compound  space group  system  lab value  theory  remark  maximum zone-center phonon frequency (no LO-TO splitting) [cm-1]
SnSi₅  No. 119  -  -  PBE  without LO-TO splitting  466
Hf₂TiZrN₄  No. 119  -  -  PET-MAD-S 1.6 (machine-learned potential)  without LO-TO splitting  548
RuNiSi₄  No. 123  -  -  r2SCAN  without LO-TO splitting  395
ScAlGaN₃  No. 156  -  -  PET-OMat-S+D3(BJ) (machine-learned potential)  without LO-TO splitting  701
Ru2CuNi  P3m1  -  -  r2SCAN  without LO-TO splitting  280
AgMo₃  No. 123  -  -  EAM (force field)  doubtful: it relaxed to a cell whose proportions differ from the given one's by over 8%; without LO-TO splitting  213
cubic barium difluoride  No. 225  -3% biaxial strain in the (111) plane  unstrained BaF2 (fluorite, Fm-3m): highest zone-centre phonon 240.9 cm⁻¹ (single crystal, 300 K, Raman spectroscopy)  PBEsol  without LO-TO splitting  263
B2 ScAg  -  -  -  r2SCAN  without LO-TO splitting  165
B4 magnesium selenide  -  +1% biaxial strain in the (0001) plane  -  PBEsol  without LO-TO splitting  282
CdZnSSe  No. 156  -  -  PBEsol  without LO-TO splitting  298
HfVN2  R3m  -  -  PBEsol  without LO-TO splitting  541
HgZnSe₂  No. 156  -  -  PET-OMAD-S (machine-learned potential)  without LO-TO splitting  207
MgSnN2  R-3m  -  -  PET-OMat-S (machine-learned potential)  without LO-TO splitting  566
WRuN  No. 160  -  -  SevenNet-l3i5 (machine-learned potential)  without LO-TO splitting  701
antifluorite dilithium oxide  -  -2% biaxial strain in the (001) plane  unstrained Li2O (antifluorite, Fm-3m): highest zone-centre phonon 520 cm⁻¹ (powder, Raman spectroscopy)  PBEsol  without LO-TO splitting  570
AlB₂P₂As  No. 119  -  -  PET-OMAD-S (machine-learned potential)  without LO-TO splitting  686
NbRuPtIr  No. 99  -  -  PET-MAD-S 1.6 (machine-learned potential)  without LO-TO splitting  223
alpha-diplatinum silicide  -  +3% biaxial strain in the (001) plane  -  revPBE  without LO-TO splitting  314
zinc blende gallium monophosphide  No. 216  at 8 GPa  GaP (zincblende, F-43m) at ambient pressure: highest zone-centre phonon 365 cm⁻¹ (quoted experimental phonon frequency)  PBEsol  without LO-TO splitting  392
W₂MoC₃  No. 187  -  -  r2SCAN  without LO-TO splitting  724
Pt2CuAl  P4/mmm  -  -  PET-OMAD-S (machine-learned potential)  without LO-TO splitting  260
antifluorite dimagnesium stannide  No. 225  -1.5% biaxial strain in the (001) plane  unstrained Mg2Sn (antifluorite, Fm-3m): highest zone-centre phonon 221 cm⁻¹ (ceramic, 300 K, Raman spectroscopy)  PBEsol  without LO-TO splitting  227
silver bismuth sulphide (AgBiS₂)  No. 166  -  -  PET-OMAD-S (machine-learned potential)  without LO-TO splitting  252
YGaPb  F-43m  -  -  LDA  without LO-TO splitting  166